## ScSiTe₃ (P3̄1m), (0001) facet
r2SCAN+rVV10 results
ionization potential: 5.65 eV

## LaCuOTe (P4/nmm), (102) facet
r2SCAN results
ionization potential: 3.59 eV

## Ca4ZrTi3Si4O20 (P-1), (11-2) surface
r2SCAN results
ionization potential: 6.73 eV

## orthorhombic perovskite LaYO₃, (100) facet
r2SCAN results
ionization potential: 5.38 eV

## ErAgTe₂ (P4̄2₁m), (001) facet
r2SCAN results
remark: 4f levels left out
ionization potential: 5.32 eV

## YSb3Te6 (R-3m), (0001) surface
r2SCAN+rVV10 results
ionization potential: 5.43 eV

## Ba₂Ti₆O₁₃ (C2/m), (201̄) facet
r2SCAN results
ionization potential: 2.94 eV

## Cu₂CdGeTe₂S₂ (C2), (100) facet
r2SCAN results
ionization potential: 4.89 eV

## Ba₆Si₂O (P2₁/c), (010) facet
r2SCAN results
ionization potential: 2.02 eV

## La2MoO6 (I-42m), (103) surface
r2SCAN results
ionization potential: 6.65 eV

## SnN2 (Pa-3), (100) surface
r2SCAN results
ionization potential: 4.24 eV

## NaLuTi2O6 (Pmc21), (010) surface
r2SCAN results
ionization potential: 6.51 eV

## Ag₂ZnIn₂S₅ (Cm), (010) facet
r2SCAN+rVV10 results
ionization potential: 5.68 eV

## Sr3Mg8Mn(PO4)8 (P-3), (02-21) surface
r2SCAN results
ionization potential: 4.88 eV

## ZnGaAsS (Pmn21), (010) surface
r2SCAN results
ionization potential: 5.09 eV

## Sr2CaTi3O9 (P4/mmm), (110) surface
r2SCAN results
ionization potential: 6.51 eV

## Zn₂P₂S₆ (R3̄), (0001) facet
r2SCAN+rVV10 results
ionization potential: 6.35 eV

## CuCd2GaS4 (Cm), (010) surface
r2SCAN results
ionization potential: 5.10 eV

## AgZn₂AlSe₄ (I4̄2m), (102) facet
r2SCAN results
ionization potential: 5.88 eV

## BiGa₂Se₄ (P4/nnc), (100) facet
r2SCAN results
ionization potential: 6.16 eV

## Sr₄SnN₄ (P1̄), (1̄13) facet
r2SCAN+rVV10 results
ionization potential: 2.66 eV

## KCuO (I4/mmm), (110) facet
r2SCAN results
ionization potential: 2.74 eV

## antifluorite Mg2Ge (Fm-3m), (111) surface
r2SCAN+rVV10 results
ionization potential: 3.35 eV

## AgAu₃S₂ (R3̄m), (011̄2) facet
r2SCAN results
ionization potential: 5.94 eV

## PbTi₂O₆ (C2/m), (101̄) facet
r2SCAN+rVV10 results
ionization potential: 7.33 eV

## cubic KTaO₃, (100) facet
r2SCAN results
ionization potential: 4.65 eV

## CuGa₂AsS₂ (I4̄m2), (001) facet
r2SCAN results
ionization potential: 5.02 eV

## YCrO₃ (Pnma), (121) facet
r2SCAN+U results
ionization potential: 5.37 eV

## ordered Mg₀.₅Cd₀.₅SnP₂ (I4̄), (100) facet
r2SCAN+rVV10 results
ionization potential: 5.19 eV

## SbSiTe₃ (R3̄), (0001) facet
r2SCAN results
ionization potential: 5.04 eV

## AgCdBr3 (P21), (101) surface
r2SCAN+D4 results
ionization potential: 6.79 eV

## anatase TiO2 (I41/amd), (101) surface
r2SCAN+U+rVV10 results
ionization potential: 7.70 eV
experimental value: ionisation energy = 8.07 eV ((101) face, photoelectron spectroscopy)